Simulation summary

Calculations on ZrCoPt2(100) (I4/mmm) (thickness t = 7.8 Å) with HSE06 (remark: doubtful: it includes the strain energy of another functional's geometry) yield an E_surf of 2.30 J m-2. Calculations on YNi2Zn (Pmma) with HSE06 yield a N(E) within ~0.2 eV of E_F of 0.512 states/eV per atom. Calculations on tantalum diarsenide (C2/m) with MS0 yield a calculated band gap of 0.00 eV. With HSE06, we obtain for scandium niobate (I4_1/a) a calculated band gap of 4.94 eV. In the lab, ScNbO4 (monoclinic wolframite-type, P2/c) shows a band gap of 4.8 eV (powder, UV-vis diffuse reflectance). Calculations on a neutral vacant nitrogen site (site 2 of 4) in Zr8N7 (C2/m) (supercell size: 30 atoms) with r2SCAN yield a mean outward relaxation of the nearest neighbours around the defect of 0.049 Å and a maximum host-atom displacement Δr_max of 0.057 Å. Calculations on a bromine-on-chlorine substitution in KO2Cl (Cmcm) (1 of 8 replaced) with PBEsol yield an energy of substitution of 0.15 eV. Calculations on MgAgCl3(11-20) (R-3) (thickness t = 13.0 Å) with HSE06 yield a calculated band gap of 4.37 eV. Calculations on Ag2Cu3(110) (P4/mmm) (thickness t = 7.9 Å) with r2SCAN+SOC (remark: doubtful: it includes the strain energy of another functional's geometry) yield an E_surf of 1.31 J m-2. Calculations on a tin-on-aluminum substitution (site 2 of 7) in WAl4 (Cm) (1 of 24 replaced) with r2SCAN yield a N(E) within ~0.4 eV of E_F of 0.255 states/eV per atom. Calculations on Na2AlBS4 (C2) with HSE06+BSE yield a median energy of optical transitions of 6.392 eV. With TM, we obtain for a selenium-on-arsenic substitution (site 1 of 2) in Al3PAsSb (P3m1) (1 of 8 replaced) (remark: doubtful: it includes the strain energy of another functional's geometry) an energy of substitution of 0.27 eV. With r2SCAN, we obtain for ScTiIrNi (F-43m) a ΔH_f of -0.73 eV atom⁻¹. With HSE12, we obtain for Mn5Ga6(001) (Immm) (thickness t = 5.9 Å) (remark: doubtful: it includes the strain energy of another functional's geometry) an E_surf of 0.61 J m-2. Calculations on the (110) surface of CsCl-type CaPd (Pm-3m) (9.8 Å film) with HISS yield an E_vac − E_F of 3.01 eV. With HSE06, we obtain for Al2B2P3As(11-20) (P3m1) (thickness t = 3.5 Å) a valence band maximum below the vacuum level of 5.84 eV. Calculations on Co8Al(101) (I4/mmm) (thickness t = 9.4 Å) with r2SCAN+rVV10 yield an E_vac − E_F of 4.46 eV.